[GGA-PBEsol] Ti2WZrN4 in P-3m1, trigonal: mean density of states in a window of roughly ±0.2 eV centred on EF = 0.548 states/eV per atom
[r²SCAN] Ta2ZrN3 in I4/mmm, tetragonal: mean density of states in a window of roughly ±0.2 eV centred on EF = 0.355 states/eV per atom
[GGA-PBEsol] NbTa6C7 in Immm, orthorhombic, (001) in-plane biaxial strain of +0.5%: average volume per atom = 11.0 Å³/atom
[MEAM (force field)] Ni3Co3FeMn in R-3m, rhombohedral, (0001) in-plane biaxial strain of +0.8%: strain energy = 1.532 meV atom⁻¹, mean in-plane stress σ∥ (positive = tensile) = 2.695 GPa
[LDA] AlGe2TaO6 in Fm-3m, at 5 GPa: directionally averaged hole effective mass (harmonic mean) = 0.395 m_0
[WC] AgGeF6 in P-1: average volume per atom = 12.6 Å³/atom
[GGA-PBE] CuAl in R-3m, rhombohedral, (10-10) in-plane biaxial strain of +0.5%: mean density of states in a window of roughly ±0.2 eV centred on EF = 0.316 states/eV per atom, strain energy = 0.221 meV atom⁻¹, mean in-plane stress σ∥ (positive = tensile) = 0.658 GPa
[PET-MAD-S 1.6 (machine-learned potential)] AlScY2N4 in P2/m, monoclinic: average volume per atom = 12.3 Å³/atom
[PET-OMat-S (machine-learned potential)] InSe, sheet, +2% biaxial strain in its plane: strain energy = 5.518 meV atom⁻¹, mean in-plane stress (σxx + σyy)/2 (negative in compression) = 1.171 N/m
[PET-OMat-S (machine-learned potential)] CoNiSi4 in C2/m: average volume per atom = 12.9 Å³/atom
[PET-OMat-S (machine-learned potential)] NbVO4 in Cmmm, orthorhombic, (001) in-plane biaxial strain of +1%: strain energy = 2.026 meV atom⁻¹, mean in-plane stress σ∥ (positive = tensile) = 2.769 GPa
[PET-MAD-S 1.6+D3(BJ) (machine-learned potential)] Mo2S3Se in P2/m: average volume per atom = 18.5 Å³/atom
[EAM (force field)] CuAg in P4/mmm, tetragonal, uniaxially strained by +3% along [001]: strain energy = 3.285 meV atom⁻¹, uniaxial stress (tension positive) = 2.432 GPa
[GGA-PBEsol] ZnPtY2 in P4/mmm, tetragonal, (001) in-plane biaxial strain of -0.5% (remark: without LO-TO splitting): ω_max(Γ) = 188 cm⁻¹
[LAK] RuCoPtSi6 in Imm2, +0.75% biaxial strain in the (100) plane: average volume per atom = 14.5 Å³/atom
[MEAM (force field)] FeCo in Cmmm, orthorhombic, uniaxially strained by +4.5% along [100]: average volume per atom = 11.5 Å³/atom; vs measured: unstrained FeCo (Pm-3m): volume 11.66 Å³/atom (diffraction)
[WC] Al3ScZn2O8 in R-3m, rhombohedral, (0001) in-plane biaxial strain of +0.8%: average volume per atom = 10.2 Å³/atom
[GGA-PBEsol] HfSiO4 in F-43m, cubic (remark: doubtful: it includes the strain energy of another functional's geometry): E_form = -2.98 eV/atom; vs measured: HfSiO4 (hafnon (zircon structure), I41/amd): formation enthalpy -2050.6 kJ/mol (298 K, drop solution calorimetry)
[HSE06@PBE] wurtzite BAs, (0001) in-plane biaxial strain of -1.2%: calculated lowest direct band-gap energy E_dir = 3.323 eV; vs measured: unstrained BAs (F-43m): smallest direct gap 4.12 eV (298 K, ellipsometry)
[LDA] Zr4CN3 in Pm-3m, cubic: mean density of states in a window of roughly ±0.2 eV centred on EF = 0.299 states/eV per atom
[GGA-PBE] AlScB2N4 in Pm, monoclinic: crystallographic density Dx = 3.175 g/cm3, avg. NN distance rNN = 1.606 angstrom, unit-cell parameter a = 4.798 angstrom, lattice parameter b = 2.772 angstrom, unit-cell parameter c = 5.886 angstrom, conventional-cell β = 92.06 deg
[GGA-PBE] ordered Si0.5Ge0.25Sn0.25 in P-6m2, hexagonal (remark: doubtful: it includes the strain energy of another functional's geometry): E_form = 0.14 eV/atom
[WC] TiTaN2 in P-6m2, at 8 GPa: mean density of states in a window of roughly ±0.2 eV centred on EF = 0.415 states/eV per atom, average Fermi velocity = 4.043 10⁵ m/s
[HSE] CaCsIBr2 in P4/mmm, tetragonal: calculated lowest direct band-gap energy E_dir = 5.476 eV